compound; space group; system; theory; remark; result; measured
tetragonal potassium niobium oxide K3NbO8; I-42m, no. 121; neutral point defect v(O) (3-fold site), simulation box of 24 atoms; HSEsol; -; "theoretical largest energy gap near the Fermi level 4.411 eV; theoretical occupied-unoccupied gap 4.411 eV"; -
monoclinic gallium aluminum phosphide GaAl4P5; Cm, no. 8; -; GGA-PBE; -; "theoretical largest energy gap near the Fermi level 1.568 eV; theoretical occupied-unoccupied gap 1.568 eV"; -
monoclinic intermetallic NiAuSn6Bi2; C2, no. 5; point defect In(Sn) (site 1 of 3), x_In = 16.7%; GGA-PBE; -; DOS within ~0.4 eV of EF 0.482 states/eV per atom; -
monoclinic intermetallic Be5Fe2Al4; C2/m, no. 12; -; GGA-PBE; -; "length of lattice vector a 7.552 angstrom; b-axis lattice constant 4.387 angstrom; unit-cell parameter c 7.830 angstrom"; -
Ta5AuS; F-43m; Te substituting for S, 1 in 4; optB88-vdW; doubtful: it includes the strain energy of another functional's geometry; substitution energy 3.33 eV; -
rhombohedral potassium titanium sulfide KTiS2 (11-20); R-3m, no. 166; film thickness 5.5 Å; GGA-PBE; -; maximum local spin moment 0.465 μB; -
CaC2-II (010); -; film thickness 8.2 Å; HSE; -; CBM depth below vacuum 2.78 eV; -
trigonal hafnium zirconium titanium nitride HfZrTiN3; P3m1, no. 156; neutral point defect v(Hf), simulation box of 24 atoms; optB88-vdW; -; DOS within ~0.4 eV of EF 0.323 states/eV per atom; -
CdHgTe2; P3m1; (11-20) surface, 11.5 Å film; HSE; -; ionization potential (IP) 5.62 eV; -
In6Te3Se2S; -; nanosheet; GGA-PBEsol; doubtful; ionization potential (IP) 5.57 eV; -
trigonal PtSeTe (11-20); P3m1, no. 156; film thickness 3.9 Å; GGA-PBEsol; -; specific surface energy 0.73 J m⁻²; -
trigonal tin germanide SnGe; P3m1, no. 156; point defect P(Ge) (site 2 of 3), 1/12 substitution; GGA-PBEsol; -; "length of lattice vector a 4.334 angstrom; unit-cell parameter c 10.60 angstrom; mean distance between the dopant and its 4 nearest neighbours 2.560 angstrom; per-atom volume change ΔV/V0 -0.199 %"; -
GeSiO4; P21; (001) surface, 14.3 Å film; PBE+D3; -; CBM depth below vacuum 5.49 eV; -
triclinic niobium tungsten molybdenum sulfide NbWMo2S8; P1, no. 1; -; GFN1-xTB (tight binding); -; DOS within ~0.4 eV of EF 0.316 states/eV per atom; -
Hf2TaNbTe8; C2/m; -; DFT-LDA; doubtful: it includes the strain energy of another functional's geometry; heat of formation -0.57 eV/atom; -
rhombohedral InAlPAs; R3m, no. 160; -; PET-OMat-S (machine-learned potential); -; heat of formation -0.34 eV/atom; -
DyLaCdZn; F-43m; -; DFT-LDA; -; heat of formation -0.27 eV/atom; -
niobium tin platinum sulfide NbSnPtS6; -; nanosheet; optB88-vdW; -; heat of formation -0.59 eV/atom; -
trigonal indium aluminum antimonide In2AlSb3 (11-20); P3m1, no. 156; film thickness 4.5 Å; DFT-LDA; -; ionization potential (IP) 4.98 eV; -
rhombohedral Cd2Zn3S4Se; R3m, no. 160; point defect As(S) (site 1 of 4), x_As = 25%; r²SCAN; -; "length of lattice vector a 3.938 angstrom; unit-cell parameter c 50.94 angstrom; mean distance between the dopant and its 4 nearest neighbours 2.588 angstrom; per-atom volume change ΔV/V0 1.557 %"; -
half-Heusler LiInSn; F-43m; (110) surface, 4.7 Å film; GGA-PBE; -; ionization potential (IP) 3.50 eV; -
orthorhombic SbNbO4; Pmn2_1, no. 31; -; HSE06@PBE; -; theoretical band gap Eg 4.04 eV; SbNbO4 (Pna21): band gap 3.1 eV (powder, diffuse reflectance)
trigonal intermetallic Rb2Hg7; P-3m1, no. 164; -; optB86b-vdW; -; heat of formation -0.24 eV/atom; -
CoNi4Al2Si3; Amm2; -; MACE-MPA-0 (machine-learned potential); -; heat of formation -0.49 eV/atom; -
monoclinic niobium molybdenum sulfide NbMo2S6; Cm, no. 8; -; PBE+D3(BJ); -; mean separation ⟨d⟩ between molybdenum and its 6 closest neighbors 2.404 angstrom; -
monoclinic Sb2AsPO10; C2, no. 5; point defect Bi(Sb), 1/4 substitution; r2SCAN+D3(BJ); -; "theoretical largest energy gap near the Fermi level 1.786 eV; theoretical occupied-unoccupied gap 1.786 eV"; -
MgCd2ZnTe3S; P1; -; PET-OMat-S (machine-learned potential); -; "Hill-averaged shear modulus GH 16.15 GPa; polycrystalline Young's modulus (Hill) 42.73 GPa; highest zone-center phonon frequency of the computed cell 309.6 1/cm; E_mix (ref. MgCd2ZnTe4 and MgCd2ZnS4, both I-4) 18.86 meV/atom; ν_VRH 0.323; polycrystalline longitudinal sound velocity 3.564 km/s"; -
orthorhombic magnesium zinc oxide MgZnO2 (100); Pmn2_1, no. 31; film thickness 9.9 Å; GGA-PBE; -; theoretical band gap Eg 2.10 eV; MgZnO2 (alloy, P63mc): band gap 4.5 eV (film)
orthorhombic strontium magnesium fluoride SrMgF4; Cmc2_1, no. 36; point defect Li(Mg), 1/4 substitution; GGA-PBE; -; substitution energy 5.31 eV; -
tetragonal intermetallic AgCuIn4 (100); I422, no. 97; film thickness 13.7 Å; GGA-PBE; -; DOS within ~0.2 eV of EF 0.453 states/eV per atom; -
Fe2As; P4/nmm; Mn substituting for Fe (12-fold site), 1 in 16; GGA-PBEsol; -; "DOS within ~0.4 eV of EF 1.008 states/eV per atom; spin polarization near the Fermi level -51.49 %; cell spin magnetic moment 26.21 μB; maximum local spin moment 2.149 μB"; -
tetragonal intermetallic Cu2Al3; I4/mmm, no. 139; -; PET-MAD-S 1.6 (machine-learned potential); -; cell volume per atom 13.7 A^3/atom; -